trigonal C3 Nb4 Sn2 [P-3m1]
functional: r2SCAN meta-GGA
calculated E_gap: 0.00 eV

Cs3BiO [Cm], (13-1) surface
functional: r2SCAN+rVV10
remark: may be polar
E_surf: 0.32 J/m²

triclinic Cu1 Nd2 O14 S2 Te2 [P-1]
functional: r2SCAN+U
bulk modulus B0: 52 GPa

AgCu5Pt6O12 [P2/m]
functional: r2SCAN meta-GGA
magnetic moment per atom: 0.00 Bohr magnetons per atom

Mn2Pt5Ga [Pbam]
functional: r2SCAN meta-GGA
shear modulus G: 74 GPa
modulus of elasticity: 198 GPa

triclinic Mo3 O8 V1 [P1]
functional: r2SCAN meta-GGA
mean atomic volume: 10.8 A^3/atom

Sr(IO3)2 [Pa-3]
functional: r2SCAN meta-GGA
mean atomic volume: 21.6 A^3/atom
experiment: Sr(IO3)2 (P-1): volume 16.06 Å³/atom (296 K, diffraction)

triclinic Ag2 Mo1 O5 [P-1]
functional: r2SCAN+U
formation enthalpy: -1.03 eV atom⁻¹

zinc-blende beryllium sulphide [F-43m]
functional: HSE06+D3
mean atomic volume: 13.8 A^3/atom

pyrochlore lutetium pyrogermanate [Fd-3m], (110)-oriented surface
functional: r2SCAN meta-GGA
ionisation energy: 6.15 eV

Ca16Hf15TeO48 [P-1]
functional: GGA-PBEsol
shear modulus G: 93 GPa
modulus of elasticity: 235 GPa

orthorhombic Cd1 F4 Sn1 [Pnna]
functional: GGA-PBEsol
magnetic moment per atom: 0.00 Bohr magnetons per atom